Simulation summary

| Compound | Space group | measured | Method | Vibrationally corrected r²SCAN volume at 300 K [Å³ per atom] |
|---|---|---|---|---|
| triclinic KNa₄Ca₄As₄O₁₆F | P1 | - | r2SCAN, at 300 K with vibrations | 13.69 |
| tetragonal Mg₆YbDy | P4/mmm | - | r2SCAN, at 300 K with vibrations | 25.00 |
| MgO | Fm-3m | volume 9.34 Å³/atom (diffraction) | r2SCAN, at 300 K with vibrations | 9.44 |
| hexagonal Li₃P | P6₃/mmc | volume 14.63 Å³/atom (167 K, diffraction) | r2SCAN+rVV10, at 300 K with vibrations | 14.97 |
| 2H delafossite AlCuO₂ | - | volume 9.99 Å³/atom (diffraction) | r2SCAN, at 300 K with vibrations | 10.01 |
| YCoC | P42/mmc | - | r2SCAN, at 300 K with vibrations | 15.42 |
| cubic SnAgCu₄ | F4̄3m | - | r2SCAN, at 300 K with vibrations | 14.45 |
| tetragonal AlCa₂O₄ | I4/mmm | - | r2SCAN, at 300 K with vibrations | 11.66 |
| takedaite (Ca₃B₂O₆) | - | volume 11.59 Å³/atom (diffraction) | r2SCAN, at 300 K with vibrations | 11.72 |
| spinel Rh₂MgO₄ | - | volume 11.08 Å³/atom (diffraction) | r2SCAN, at 300 K with vibrations | 11.25 |
| cubic Co₄ZrLu | F4̄3m | - | r2SCAN, at 300 K with vibrations | 13.72 |
| Fe2Ni | Cmcm | - | r2SCAN, at 300 K with vibrations | 11.69 |
| cubic NaN₃ | Pa3̄ | - | r2SCAN, at 300 K with vibrations | 14.30 |
| orthorhombic AlFeN₂ | Pna2₁ | - | r2SCAN, at 300 K with vibrations | 10.96 |
| orthorhombic PrBO₃ | Pnma | - | r2SCAN, at 300 K with vibrations | 12.21 |
| tetragonal WSc₂O₆ | P4₂/mnm | - | r2SCAN, at 300 K with vibrations | 11.82 |
| MgZr(BO3)2 | R-3 | - | r2SCAN, at 300 K with vibrations | 10.00 |
| B21O24N5 | P312 | - | r2SCAN, at 300 K with vibrations | 25.86 |
| monoclinic CoNd₂Ge₂ | C2/m | - | r2SCAN, at 300 K with vibrations | 22.14 |
| Zn3InAlO6 | R3m | - | r2SCAN, at 300 K with vibrations | 11.54 |
| PKU-5 (Al4B6O15) | - | - | r2SCAN, at 300 K with vibrations | 9.90 |
| cubic Tm₆HoS₈ | Fm3̄m | - | r2SCAN, at 300 K with vibrations | 21.26 |
| CaB2C16 | Cm | - | r2SCAN, at 300 K with vibrations | 11.64 |
| trigonal Ag₂Li₃F₄ | P3m1 | - | r2SCAN, at 300 K with vibrations | 12.02 |